Within PBE0@PBE, SnLiCsN2 [No. 115] (+1% biaxial strain parallel to (001), zero out-of-plane strain) is found to have a theoretical E_g of 2.10 eV.
Pd2CoRuSi8 [No. 99] (+3% isotropic strain within the (001) plane) was studied in DFT (PBEsol), where its average DOS within approximately ±0.4 eV of the Fermi level equals 0.299 states/eV per atom, its total energy per atom referenced to zero strain equals 7.783 meV/atom and its mean in-plane stress (negative in compression) equals 2.429 GPa.
Within DFT (r2SCAN), WPb2 [P6222] is found to have a cell volume per atom of 22.2 Å³ per atom.
In experiments on BaTiO3 (perovskite, P4mm), the band gap is 3.3 eV (approximate). orthorhombic perovskite barium titanate was studied in hybrid DFT (HSE06), where its theoretical E_g equals 3.78 eV.
Al5Ta [No. 164] was studied in DFT (PBEsol), where its cell volume per atom equals 16.6 Å³ per atom.
Within DFT (PBEsol), Fe5Ni3 [C2] (-4.5% uniaxial strain along [010]) is found to have a lattice parameter along the a axis of 4.961 angstrom, a length of lattice vector b of 14.04 angstrom, a lattice parameter c of 2.479 angstrom, a density of 8.758 g/cm³, a ⟨d_NN⟩ of 2.444 angstrom and a shortest bond length from Fe to its first coordination sphere of 2.418 angstrom.
Within PBE+U, Al8Cd2Ir2Gd [No. 63] is found to have a net magnetization of 0.00 μ_B/atom.
CuSc2SiN4 [No. 187] was studied in DFT (PBEsol), where its lattice parameter along the a axis equals 3.353 angstrom, its lattice parameter c equals 9.389 angstrom, its density equals 4.316 g/cm³ and its ⟨d_NN⟩ equals 1.941 angstrom.
WZrTe4 [P21/m] was studied in PET-OMat-S (machine-learned potential) (remark: doubtful: it includes the strain energy of another functional's geometry), where its enthalpy of formation equals -0.42 eV atom⁻¹.
Within DFT (r2SCAN), Mo (molybdenum) [No. 225] is found to have an average DOS within approximately ±0.2 eV of the Fermi level of 1.209 states/eV per atom and a ⟨v_F⟩ of 5.571 10⁵ m/s.
Within DFT (PBE), Pb3Se2Te [No. 71] is found to have a hole conductivity effective mass (directional harmonic mean) of 0.130 m_e.
Within vdW-DF-cx, W2MoC2Si [Amm2] (+6.75% shear strain between [001] and [010]) is found to have an average DOS within approximately ±0.2 eV of the Fermi level of 0.441 states/eV per atom.
AlSnCuAs2 [No. 47] was studied in DFT (PBE) (remark: doubtful), where its N(E_F) equals 0.480 states/eV per atom.
NbTaN2 [No. 156] was studied in LAK, where its average DOS within approximately ±0.2 eV of the Fermi level equals 0.226 states/eV per atom and its ⟨v_F⟩ equals 3.136 10⁵ m/s.
Within PBE+D3(BJ), Cd3MgS4 [No. 38] is found to have a cell volume per atom of 24.3 Å³ per atom.
ScHS2 [No. 36] (+1.5% isotropic strain within the (010) plane) was studied in PBE+D3(BJ), where its lattice parameter along the a axis equals 3.775 angstrom, its length of lattice vector b equals 15.67 angstrom, its lattice parameter c equals 5.161 angstrom, its density equals 2.395 g/cm³, its ⟨d_NN⟩ equals 1.966 angstrom and its shortest bond length from S to its first coordination sphere equals 1.371 angstrom.
hcp zinc (under uniaxial strain of +2% in the [0001] direction) was studied in PET-OMat-S (machine-learned potential), where its total energy per atom referenced to zero strain equals 0.221 meV/atom and its stress along the uniaxial loading direction (positive for tension) equals 0.242 GPa.
Within AM05, B3P2Sb [No. 156] is found to have a cell volume per atom of 13.8 Å³ per atom.
Experimentally, MnNi (Pm-3m) has a volume of 13.23 Å³/atom (diffraction). beta-MnNi was studied in DFT (PBE), where its cell volume per atom equals 12.4 Å³ per atom.
Within rev-vdW-DF2, Mn2Sb2Te5 [No. 164] is found to have a net magnetization of 1.08 μ_B/atom.
Within DFT (r2SCAN), Cd4Mg2S3Se3 [No. 156] (at 4 GPa) is found to have an effective mass of electrons of 0.19 m_e.
Within DFT (PBEsol), SnCdCu2O4 [No. 164] (under uniaxial strain of -1% in the [1-100] direction) is found to have a lattice parameter along the a axis of 3.388 angstrom, a lattice parameter c of 11.52 angstrom, a density of 6.083 g/cm³, a ⟨d_NN⟩ of 1.898 angstrom, a shortest bond length from Sn to its first coordination sphere of 2.205 angstrom and a longest Sn–X distance (X = first-shell neighbor) of 2.215 angstrom.
Within DFT (PBEsol), Zr4GeO10 [R-3m] is found to have a cell volume per atom of 10.5 Å³ per atom.
HfN [P63/mmc] (+0.5% biaxial strain in the (0001) plane) was studied in PW91 (remark: doubtful: it includes the strain energy of another functional's geometry), where its total energy per atom referenced to zero strain equals -3.115 meV/atom.
Cd2B2O5 (cadmium pyroborate) [No. 2] (+0.5% isotropic strain within the (010) plane) was studied in DFT (PBE), where its effective mass of electrons equals 0.43 m_e.
A free-standing 2D crystal of WSSe (uniaxial ΔL/L_0 = +2% along the in-plane direction orthogonal to a shortest lattice vector) was studied in PBE0@PBE, where its theoretical min. direct gap equals 2.797 eV.
AlTlAs2 [No. 123] (at 4.5 GPa) was studied in DFT (r2SCAN), where its cell volume per atom equals 20.6 Å³ per atom.
Within DFT (PBEsol), AlGa3P4 [No. 156] is found to have a theoretical E_g of 1.35 eV.
Within DFT (r2SCAN), NiAs-type chromium(II) selenide (remark: not the ground state; doubtful: it includes the strain energy of another functional's geometry) is found to have an enthalpy of formation of -0.69 eV atom⁻¹.
Within DFT (PBE), a free-standing 2D crystal of WTaSe4 (uniaxial ΔL/L_0 = +1% along the in-plane direction orthogonal to a shortest lattice vector) is found to have a lattice parameter along the a axis of 3.398 angstrom, a length of lattice vector b of 5.962 angstrom, a ⟨d_NN⟩ of 2.572 angstrom, a thickness t measured between outermost atomic centres of 3.374 angstrom, a shortest bond length from Ta to its first coordination sphere of 2.589 angstrom and a longest Ta–X distance (X = first-shell neighbor) of 2.619 angstrom.
TaSSe [No. 187] (at the lattice parameters of ReSSe) was studied in DFT (LDA), where its average DOS within approximately ±0.2 eV of the Fermi level equals 0.970 states/eV per atom.
Within PET-OMat-S (machine-learned potential), Fe2Ni [No. 12] (remark: doubtful: it relaxed to a cell whose proportions differ from the given one's by over 8%) is found to have a cell volume per atom of 11.5 Å³ per atom.